First-principles data

With DFT (PBE), we obtain for Al1 Co4 O8 Si1 (F-43m, No. 216) (ε_[111] = +2.4%, uniaxial) a V/N of 10 Å^3/atom.
Calculations on ordered AlAs<sub>0.875</sub>Sb<sub>0.125</sub> (Pm, No. 6) ((001)-plane biaxial strain: +2%) with DFT (PBEsol) yield a V/N of 24 Å^3/atom.
Calculations on MoAl2B2 (Imm2) with DFT (PBEsol) yield a V/N of 12 Å^3/atom.
With DFT (PBE), we obtain for As2 O6 Pb1 (P-31m, No. 162) (at 7.5 gigapascals) a V/N of 12 Å^3/atom.
Calculations on KPb2PCl2 (P-6m2) with PET-MAD-S 1.6 (machine-learned potential) yield a V/N of 29 Å^3/atom.
Calculations on ordered Hg<sub>0.5</sub>Zn<sub>0.5</sub>Se (R3m, No. 160) ((0001)-plane biaxial strain: +2%) with PBEsol+D3(BJ) yield a V/N of 25 Å^3/atom.
With GFN1-xTB (tight binding), we obtain for CuPt-ordered GaAlAs2 (R3m) (at 1 GPa) a V/N of 22 Å^3/atom.
Calculations on ordered Na<sub>2</sub>Mo<sub>0.5</sub>W<sub>0.5</sub>O<sub>4</sub> (F-43m, No. 216) (ε_[110] = +2.4%, uniaxial) with MACE-MPA-0 (machine-learned potential) yield a V/N of 14 Å^3/atom.
Calculations on β-trilithium nitride with PET-OMat-S+D3(BJ) (machine-learned potential) yield a V/N of 8 Å^3/atom. Measurements on Li3N (P6/mmm) find a volume of 11.36 Å³/atom (diffraction).
With GFN1-xTB (tight binding), we obtain for ordered Sn<sub>0.75</sub>Si<sub>0.25</sub> (P-6m2, No. 187) a V/N of 30 Å^3/atom.
With PET-OMat-S (machine-learned potential), we obtain for Al1 Ga3 In2 N6 (Pm, No. 6) ((001)-plane biaxial strain: +0.75%) a V/N of 13 Å^3/atom.
With revPBE, we obtain for ideal beta-cristobalite germanium(IV) oxide a V/N of 21 Å^3/atom. As measured, GeO2 (P42/mnm) has a volume of 9.26 Å³/atom (diffraction).
With rev-vdW-DF2, we obtain for Ag1 Cu2 Mo1 Ti1 (I4mm, No. 107) a V/N of 15 Å^3/atom.
Calculations on Al6 As1 P5 (P3m1, No. 156) (at 1 gigapascals) with DFT (PBEsol) yield a V/N of 21 Å^3/atom.
With DFT (PBE), we obtain for Fe1 In6 La2 Sn2 (P4/mmm, No. 123) a V/N of 26 Å^3/atom.
Calculations on La2 Ni1 Sb4 Zn1 (P-4m2, No. 115) ((110)-plane biaxial strain: -0.8%) with SevenNet-0 (machine-learned potential) yield a V/N of 25 Å^3/atom.
With DFT (r2SCAN), we obtain for ordered Ga<sub>0.5</sub>Al<sub>0.5</sub>N (P3m1, No. 156) ((0001)-plane biaxial strain: +2%) a V/N of 11 Å^3/atom.
With EAM (force field), we obtain for Fe1 Ni1 Pd1 Pt1 (R3m, No. 160) a V/N of 13 Å^3/atom.
With PET-OMAD-S (machine-learned potential), we obtain for Ta3W2Cr3N4 (P4mm) (+1.2% biaxial strain in the (001) plane) a V/N of 11 Å^3/atom.
Calculations on BaSrTi2O6 (P4/mmm) (+2.4% biaxial strain in the (100) plane) with rigid-ion Morse (force field) yield a V/N of 13 Å^3/atom.
Calculations on Ba2 O6 Te1 Zn1 (Fm-3m, No. 225) ((001)-plane biaxial strain: +1%) with PET-OMAD-S (machine-learned potential) yield a V/N of 14 Å^3/atom.
Calculations on LaNbSe4 (I41/a) (-2% biaxial strain in the (001) plane) with PET-MAD-S 1.6 (machine-learned potential) yield a V/N of 28 Å^3/atom.
With MACE-MPA-0 (machine-learned potential), we obtain for Al2 Mn1 Te4 (I-42m, No. 121) a V/N of 32 Å^3/atom.
Calculations on Ga2 Mn1 Zr1 (Cmmm, No. 65) with PET-OMat-S (machine-learned potential) yield a V/N of 17 Å^3/atom.